Calculated properties

| Crystal | Space group | Case | measured | Theory | Remark | Result |
|---|---|---|---|---|---|---|
| PdTe2 | P-3m1 | - | volume 23.90 Å³/atom (113 K, diffraction) | mBEEF | - | volume 24 Å³ per atom |
| ordered In0.5Ga0.5S0.25Se0.75 | R3m | - | - | r2SCAN+D3(BJ) | - | electron effective mass 0.16 electron masses |
| VTaN2 | Cmc2_1 | - | - | PET-OMat-S (machine-learned potential) | - | bulk modulus 337 GPa |
| PbMn3 | P6_3/mmc | - | - | MACE-MPA-0 (machine-learned potential) | without LO-TO splitting | highest zone-center phonon 159 cm⁻¹ |
| WTi2B6 | R-3m | - | - | rSCAN | - | calculated band gap 0.0 eV |
| InAl2N3 | I-4m2 | +0.5% biaxial strain in the (001) plane | - | PBEsol | without LO-TO splitting | highest zone-center phonon 709 cm⁻¹ |
| RhRuMnHf | F-43m | - | - | PBEsol+DMFT | - | largest lasting moment of a d shell in the paramagnet 3.874 μB; largest instantaneous moment of a d shell 3.990 μB |
| Al2AgLiS4 | I-4 | fixed LiAgAl2Se4 cell | - | HSE06 | - | lowest optical phonon at the zone centre (negative if imaginary) 52.59 cm⁻¹ |
| Pt2MnSc | I4/mmm | - | - | LDA | - | density of states within about 0.2 eV of the Fermi level 0.579 states/eV per atom; mean Fermi velocity 3.935 10⁵ m/s; spin polarisation near the Fermi level -52.41 %; largest spin moment on one atom 3.704 μB |
| ZrTi2C | C2/m | - | - | MS-B86bl | - | volume 16 Å³ per atom |
| P2Se | P21/m | +0.75% biaxial strain in the (001) plane | - | rSCAN | - | calculated smallest direct gap 0.530 eV |
| ordered Mg0.25Cd0.75Se0.25Te0.75 | R3m | - | - | PBEsol | - | lowest optical phonon at the zone centre (negative if imaginary) 23.77 cm⁻¹ |
| AlScYAg | F-43m | - | - | PBEsol | - | density of states within about 0.2 eV of the Fermi level 0.881 states/eV per atom; mean Fermi velocity 2.646 10⁵ m/s; shear modulus (Hill average) 30.38 GPa; Young's modulus (Hill average) 80.69 GPa; elastic constant C11 99.50 GPa; elastic constant C12 67.50 GPa |
| ZnCoHf | Cmcm | -0.75% strain applied along the [100] axis | - | rMS-RPBEl | - | density of states within about 0.2 eV of the Fermi level 0.524 states/eV per atom; energy relative to the unstrained cell 0.513 meV/atom; uniaxial stress, positive in tension -1.132 GPa |
| Ru2WTi3 | P4/mmm | - | - | PBEsol | without LO-TO splitting | highest zone-center phonon 349 cm⁻¹ |
| Sc3GeSe2 | Immm | - | - | HSE06 | without LO-TO splitting | highest zone-center phonon 262 cm⁻¹ |
| ZnGaAlO4 | R3m | - | - | r2SCAN+D3(BJ) | - | mean electronic relative permittivity 3.619; long-wavelength refractive index (mean over directions) 1.902; birefringence (extraordinary less ordinary index) 0.025 |
| IrBa2O4 | I4/mmm | (110) plane strained biaxially by +1% | - | r2SCAN | - | strain normal to the (110) plane -0.733 % |
| CaLiAs | P-6m2 | - | - | PET-MAD-S 1.6 (machine-learned potential) | - | elastic constant C44 18.41 GPa; Poisson's ratio (Hill average) 0.230; longitudinal speed of sound in a polycrystal 5.157 km/s; transverse speed of sound in a polycrystal 3.056 km/s; elastic Debye temperature 363.1 K |
| Cu2LiN2 | I4/mmm | - | - | PBEsol | without LO-TO splitting | highest zone-center phonon 941 cm⁻¹ |
| PdMoNb | P4/nmm | - | - | PET-OMAD-S (machine-learned potential) | without LO-TO splitting | highest zone-center phonon 242 cm⁻¹ |
| Si2CGe | Fmm2 | -2.4% strain applied along the [001] axis | - | r2SCAN | - | lowest optical phonon at the zone centre (negative if imaginary) 159.5 cm⁻¹ |
| BAl3Sb4 | R3m | - | - | PET-MAD-S 1.6 (machine-learned potential) | - | volume 27 Å³ per atom |
| PtMn2Ge | P4/mmm | under uniaxial strain of -3.6% in the [100] direction, other dimensions fixed | - | HSE06 | without LO-TO splitting | highest zone-center phonon 256 cm⁻¹ |